Calculated properties

r2SCANh predicts that monoclinic Bi8Ga15IrO36 in P2, #3 has a computed band gap of 2.3 eV.

HSE06 hybrid DFT gives orthorhombic Cr2Lu2O12W in Fddd, #70 a computed band gap of 3.7 eV.

HSE06 hybrid DFT predicts that monoclinic CuGaO6Si2 in C2/c, #15 has a computed band gap of 3.8 eV.

HSE06 hybrid DFT gives orthorhombic tin dioxide in Pnma, #62 a computed band gap of 3.3 eV. In the lab, SnO2 (rutile, P42/mnm) shows a band gap of 3.8 eV (powder, UV-vis-NIR diffuse reflectance).

HSE06 hybrid DFT predicts that MgNbO3 in P-3c1 has a computed band gap of 2.3 eV.

r2SCAN meta-GGA predicts that monoclinic Bi3CsO5 in P21/c, #14 has a computed band gap of 3.3 eV.

r2SCAN meta-GGA predicts that rhombohedral BiCInZr2 in R3m, #160 has a computed band gap of 0.0 eV.

HSE06 hybrid DFT predicts that tetragonal BeOsSi in I4mm, #107 has a computed band gap of 1.2 eV.

G0W0@HSE06 with spin-orbit coupling predicts that rhombohedral Mg15O48RuTi16 in R3, #146 (start: HSE06) has a computed band gap of 3.1 eV.

HSE06 hybrid DFT gives orthorhombic HfSTe4Y2 in Pnma, #62 a computed band gap of 1.2 eV.

HSE06 hybrid DFT gives orthorhombic Ba3HfO5 in Amm2, #38 a computed band gap of 4.1 eV.

HSE06 hybrid DFT predicts that tetragonal Ca7Cu8O16Pb in P4/mmm, #123 has a computed band gap of 2.0 eV.

HSE06 hybrid DFT gives trigonal Ag15Br17ILi3 in P31m, #157 a computed band gap of 1.8 eV.

r2SCAN meta-GGA gives trigonal CN2Zr3 in P-3m1, #164 a computed band gap of 0.0 eV.

HSE06 hybrid DFT gives tetragonal potassium hexafluoroantimonate in P42/mcm, #132 a computed band gap of 7.7 eV.

HSE06 hybrid DFT gives Cs2HfSBr4 in P4/mmm a computed band gap of 3.4 eV.

HSE06 hybrid DFT gives orthorhombic Ga3O5Rb in Pbcm, #57 a computed band gap of 4.3 eV.

HSE06 hybrid DFT gives Lu2Zr2O7 in C2/m a computed band gap of 5.8 eV.

r2SCAN meta-GGA gives orthorhombic Mo15RuW16 in Immm, #71 a computed band gap of 0.0 eV.

r2SCAN meta-GGA predicts that Nb3Co2Au3 in P4/mmm has a computed band gap of 0.0 eV.

r2SCAN+rVV10 predicts that orthorhombic LaYO3 in Pnma has a computed band gap of 5.0 eV.

HSE06 hybrid DFT gives orthorhombic CaSeSrTe in Pmmn, #59 a computed band gap of 2.4 eV.

HSE06 hybrid DFT gives trigonal Ba2I2NaP in P-3m1, #164 a computed band gap of 2.1 eV.

DD-r2SCANH gives tetragonal lithium aluminate in P41212, #92 a computed band gap of 8.9 eV.

HSE06 hybrid DFT predicts that In2(CN2)3 in P-31m has a computed band gap of 3.5 eV.

r2SCAN meta-GGA predicts that tetragonal LaN3Y2 in P4/nmm, #129 has a computed band gap of 0.3 eV.

HSE06 hybrid DFT gives trigonal AlBaBiMn3O7 in P31c, #159 a computed band gap of 3.2 eV.

DD-r2SCANH with spin-orbit coupling predicts that monoclinic Ga6Os4SiZn in P2, #3 has a computed band gap of 0.9 eV.

r2SCAN meta-GGA gives Cs8Zr4Ti6Ge6O35Te in P1 a computed band gap of 2.5 eV.

DD-RSH-CAM with spin-orbit coupling gives rhombohedral CaMgTe2 in R-3m, #166 a computed band gap of 2.4 eV.

HSE06 hybrid DFT predicts that monoclinic Ba4O7W in P21/c, #14 has a computed band gap of 3.9 eV.

HSE06 hybrid DFT predicts that SrTeO3 in P21/c has a computed band gap of 5.0 eV.